According to r2SCAN, Co3 In2 O8 in C2/m, No. 12 has a formation energy of -1.47 eV per atom.

At the Boltzmann equation in r2SCAN level, N3 Sc1 Y2 in P$\bar{3}$m1, No. 164 shows a share of the lattice thermal conductivity that is tunnelling between modes at 300 K by the Boltzmann equation in r2SCAN of 4.01 %, a ratio of the best direction's lattice thermal conductivity to the worst's at 300 K by the Boltzmann equation in r2SCAN of 1.08, a lattice thermal conductivity in its worst direction at 300 K by the Boltzmann equation in r2SCAN of 11.27 W/(m K), a mean width of the phonons, as a share of their frequency, at 300 K by the Boltzmann equation in r2SCAN of 2.13 % and a mean lattice thermal conductivity in r2SCAN at 300 K of 11.8 W/(m K).

At the r2SCAN+U level, tokyoite (Ba$_2$MnV$_2$O$_8$(OH)) (remark: the magnetic order is undecided) shows a largest atomic moment of 3.35 μB, a magnetisation of 0.23 T and a lead of parallel spins over the best other order of 0.0 meV per magnetic atom.

At the full matrix elements in PBEsol, on HSE06's bands level, Ag1 In1 Te4 Zn2 in I$\bar{4}$2m, No. 121 shows an electron mobility from full matrix elements of 2200 cm²/(V s).

According to r2SCAN+rVV10, CdGa4As4S in I-4 has a formation energy of -0.42 eV per atom.

According to linear response in r2SCAN, Pd6HgTe2 in I-4m2 has an electron-phonon coupling λ of 0.64.

At the r2SCAN level, the (10-4) surface of Lu6Te2S in P21/c shows a work function of 3.26 eV.

At the r2SCAN level, In1 N3 Sc4(0001) surface in P6$_3$/mmc, No. 194 shows a surface energy of 1.73 J/m².

At the r2SCAN, for the best-conducting or the mean polarisation level, NdScGe in I4/mmm (remark: above a zero of ε1 at 0.52 eV that is too damped to count) shows an energy of the lowest plasmon for the best-conducting or the mean polarisation of 14.07 eV.

According to r2SCAN+rVV10, Li2Pt2Sn in P-1 has a volume of 15.1 Å³ per atom.

According to r2SCAN+rVV10, K3 S3 Sb1 in P2$_1$3, No. 198 (remark: without LO-TO splitting) has a highest zone-center phonon frequency of 344 cm⁻¹.

At the r2SCAN level, C15 ZrCo$_2$(1 1 0) surface in Fd$\bar{3}$m, No. 227 shows a surface energy of 2.43 J/m².

At the strained cells' levels (r2SCAN, without spin-orbit coupling) level, H2 Na1 P1 in C2/c, No. 15 shows a holes' deformation potential of 0.7 eV.

According to r2SCAN, C1 Ca1 La2 in P$\bar{3}$m1, No. 164 has a volume of 31.8 Å³ per atom.

According to r2SCAN, Ge1 Li2 Se3 in Cmc2$_1$, No. 36 has a net magnetic moment of 0.00 μB per atom.

According to r2SCAN, Cu2GaAlSe4 in I-4 has a formation energy of -0.67 eV per atom.

According to a learned potential, harmonic, on a structure that the potential relaxed and DFT didn't, L12 Pt3Pb in Pm-3m has a lowest optical phonon at Γ (negative if imaginary) by a learned potential of 90 cm⁻¹, a highest phonon at Γ without the LO shift by a learned potential of 163 cm⁻¹, a lowest phonon among the waves that double the cell (negative if imaginary) by a learned potential of 46 cm⁻¹, a most imaginary phonon (negative, or 0 if there is none) by a learned potential of 0 cm⁻¹, a top of the phonon spectrum by a learned potential of 167 cm⁻¹ and a mean phonon frequency by a learned potential of 100 cm⁻¹.

According to r2SCAN, Ag2 Zr1 in I4/mmm, No. 139 has a largest atomic moment of 0.37 μB, a magnetisation of 0.00 T, a size of the spin polarisation at Fermi level of 0.00 % and a lead of parallel spins over the best other order of -6.5 meV per magnetic atom.

At the r2SCAN level, LaIrGe3 in I4mm shows a density of 9.12 g/cm³, an energy above competing phases of -57 meV/atom, a cohesive energy of 5.30 eV/atom and a states at Fermi level of 0.28 per eV per atom.

According to Boltzmann equation in the hybrid HSE06, Al2 Si1 Te1 in I$\bar{4}$2d, No. 122 (temperature: 300) has a mean lattice thermal conductivity at 300 K by the Boltzmann equation in HSE06 of 15.93 W/(m K), a lattice thermal conductivity in its worst direction at 300 K by the Boltzmann equation in HSE06 of 14.99 W/(m K), a ratio of the best direction's lattice thermal conductivity to the worst's at 300 K by the Boltzmann equation in HSE06 of 1.09, a mean width of the phonons, as a share of their frequency, at 300 K by the Boltzmann equation in HSE06 of 0.67 % and a share of the lattice thermal conductivity that is tunnelling between modes at 300 K by the Boltzmann equation in HSE06 of 0.67 %.

At the r2SCAN level, Ga1 O3 Sc1 in P6$_3$cm, No. 185 shows an electronic permittivity of 4.17, a lowest optical vibration at Γ of 115 cm⁻¹, a highest vibration at Γ, with the longitudinal shift of 734 cm⁻¹ and a mean frequency of the polar vibrations of 313 cm⁻¹.

According to r2SCAN, Ba3 Ca4(1 1 0) surface in I4/mmm, No. 139 has a work function of 2.65 eV.

At the r2SCANh level, Cd1 O4 Zn3 in P3m1, No. 156 shows a net magnetic moment of 0.00 μB per atom.

At the r2SCAN level, Ba1 Ge2 in Pnma, No. 62 shows an electronic permittivity of 11.53, a lowest optical vibration at Γ of 44 cm⁻¹, a highest vibration at Γ, with the longitudinal shift of 289 cm⁻¹ and a largest principal static permittivity of 19.6.

According to r2SCAN, Ru2 Si2 Y1 in I4/mmm, No. 139 has a shear modulus of 88 GPa and a Young's modulus of 223 GPa.

According to r2SCAN, Pb1 Sc4 Te3 in I4/mmm, No. 139 has a density of 6.20 g/cm³, an energy above competing phases of 40 meV/atom, a cohesive energy of 4.35 eV/atom and a states at Fermi level of 0.53 per eV per atom.

At the r2SCAN level, Na2 O6 Te1 Zr1 in P2$_1$/c, No. 14 shows a net magnetic moment of 0.00 μB per atom.

At the r2SCAN+rVV10 level, N1 Ta1 W1 in P4/nmm, No. 129 shows a highest vibration at Γ, without the longitudinal shift of 615 cm⁻¹.

Experimentally, NiFe2O4 (Fd-3m) has a thermal conductivity of 12.3 W/(m K) (polycrystal, 93.3% dense, 300 K, laser flash diffusivity). At the Boltzmann equation in the hybrid HSE06 level, inverse spinel NiFe$_2$O$_4$ in Imma, No. 74 (temperature: 300) (remark: without scattering by spins) shows a mean lattice thermal conductivity at 300 K by the Boltzmann equation in HSE06 of 27.51 W/(m K), a lattice thermal conductivity in its worst direction at 300 K by the Boltzmann equation in HSE06 of 26.58 W/(m K) and a ratio of the best direction's lattice thermal conductivity to the worst's at 300 K by the Boltzmann equation in HSE06 of 1.07.

According to PBEsol, with the gap widened to HSE06's, La1 O1 P1 Zn1 in P4/nmm, No. 129 has an electronic permittivity with the gap widened to HSE06's of 8.1 and a static permittivity with the gap widened to HSE06's of 26.5.

According to HSE06, double perovskite Ba$_2$YSbO$_6$ has a computed band gap of 5.73 eV.

According to r2SCANh, of the electrons alone, at long wavelengths, BaNb6O16 in Amm2 has a birefringence of 0.338 and a refractive index of 2.318.